First-principles data

Pd$_5$SnAs [P4/mmm]
functional: MS-PBEl
calculated band gap: 0.00 eV

zirconium disulfide [C2/m]
functional: MGGAC
calculated band gap: 1.57 eV
experimental value: ZrS2 (1T, P-3m1): band gap = 1.7 eV

Cs2PoBrCl5 [I4mm], +3% biaxial strain in the (100) plane, other dimensions held
functional: DD-r²SCANH
calculated band gap: 5.39 eV

CsBiN [C2/m], +2% biaxial strain in (010), no Poisson relaxation
functional: AM05
calculated band gap: 0.00 eV

HgZnSe2 [R3m]
functional: HSE06
calculated band gap: 0.74 eV

Ti$_3$NbC$_2$N$_2$ [Pmm2]
functional: LDA
calculated band gap: 0.00 eV

Mg$_2$GeSe$_4$ [Fd$\bar{3}$m], under 3 GPa
functional: HSE06
calculated band gap: 0.29 eV
experimental value: Mg2GeSe4 (orthorhombic, Pnma) at ambient pressure: band gap = 2.02 eV (single crystal)

Nb2MoZn [P4/mmm]
functional: BEEF-vdW
calculated band gap: 0.00 eV

ZrPtSe$_2$Te$_2$ [Pm]
functional: r2SCAN
calculated band gap: 0.00 eV

AgAu$_4$Sn [F$\bar{4}$3m]
functional: r²SCAN+rVV10
calculated band gap: 0.00 eV

CrRh [Pmma]
functional: HSE06
calculated band gap: 0.00 eV

Ta$_4$N$_3$ [I4/mmm], +2.4% uniaxial deformation along [001]
functional: HSE06
calculated band gap: 0.00 eV